| Crystal | Space group | System | Functional | Volume [Å³ per atom] | measured |
|---|---|---|---|---|---|
| ordered GeTe0.5S0.5 | #11 | - | r²SCAN | 25.2 | - |
| TiCu4 | #87 | - | r²SCAN | 12.3 | - |
| Li3Ni5O10 | P1 | - | r2SCAN+U+rVV10 | 9.1 | - |
| Ti2NbPd | #123 | - | r2SCAN+rVV10 | 16.2 | - |
| TeSe | P3121 | - | r2SCAN+rVV10 | 30.3 | - |
| CsYCdSe3 | #63 | - | HSE06 | 32.4 | volume = 30.91 Å³/atom (153 K, diffraction) |
| CeFe6Ga6 | #71 | - | r²SCAN | 14.6 | - |
| Ba4GaO | P21/m | - | r²SCAN | 41.2 | - |
| marcasite FeS2 | Pnnm | - | r²SCAN | 13.5 | volume = 13.61 Å³/atom (diffraction) |
| ErUN2 | P4/mmm | - | r²SCAN | 14.3 | - |
| IrAl3 | P63/mmc | - | r²SCAN | 15.3 | - |
| ScNbNi6 | P63/mmc | - | MS2 | 12.0 | - |
| vacancy-ordered double perovskite Rb2SnBr6 | Fm-3m | - | r2SCAN+rVV10 | 33.0 | - |
| L12 TiRh3 | - | - | r²SCAN | 13.9 | volume = 13.96 Å³/atom (diffraction) |
| Ca2AgSbO6 | #11 | - | r²SCAN | 12.8 | - |
| Hg2CdTe2S | #9 | - | r2SCAN+rVV10 | 31.2 | - |
| inverse spinel NiFe2O4 | #74 | - | r2SCAN+U+rVV10 | 10.3 | - |
| OsSi2 | #64 | - | r²SCAN | 14.1 | - |
| ScNi2Ge3 | #139 | - | r²SCAN | 15.5 | - |
| AgInMo2O8 | C2 | - | HSE06 | 13.5 | - |
| Cu16GaB15Se32 | #82 | - | r2SCANh | 17.1 | - |
| Ca3Ga3NbSi2O14 | P321 | - | r²SCAN | 12.3 | - |
| PrCoGe | #129 | no spin | r²SCAN | 20.0 | PrCoGe (P4/nmm): volume = 19.67 Å³/atom (diffraction) |
| TaMnPt6 | #123 | - | r²SCAN | 15.3 | - |
| In2HfS3 | P21/m | - | r2SCAN+rVV10 | 24.2 | - |
| Y4GaSe3 | Pm-3m | - | r2SCAN+rVV10 | 24.1 | - |
| Tb2Ir2Cu | #71 | - | r²SCAN | 19.5 | - |
| BiWSbO6 | #5 | - | r²SCAN | 14.1 | - |
| Na3SnF7 | Imma | - | r2SCAN+rVV10 | 16.9 | - |
| double perovskite Sr2AlTaO6 | #225 | - | r2SCAN+rVV10 | 11.7 | - |
| Tm5InGa2 | #140 | - | r²SCAN | 25.3 | - |
| MgTi3N4 | I4/mmm | - | r2SCAN+rVV10 | 9.4 | - |